First-principles data

With r²SCAN, we obtain for monoclinic BiNaO2 (space group C2/c) a volume of 15.5 A^3/atom. In experiments on it, the volume is 15.60 Å³/atom (diffraction).

Calculations on monoclinic ZnFeO5P (space group Cc) with r2SCAN+U yield a volume of 11.6 A^3/atom.

With r2SCAN+rVV10, we obtain for triclinic titanium iodate (space group P-1) a volume of 14.5 A^3/atom.

With r2SCAN+U, we obtain for SnV3O8 (space group Cm) a volume of 12.2 A^3/atom.

With r²SCAN, we obtain for K2NiF4-type MgK2F4 a volume of 14.7 A^3/atom.

Calculations on cubic Pd20Y3P6 (space group Fm-3m) with r²SCAN yield a volume of 15.6 A^3/atom.

Calculations on Zr3SnO8 (space group P-43m) with r²SCAN yield a volume of 11.2 A^3/atom.

With r²SCAN, we obtain for monoclinic PdLaKO3 (space group C2/m) a volume of 16.0 A^3/atom. Experimentally, PdLaKO3 (C2/m) has a volume of 15.97 Å³/atom (294 K, diffraction).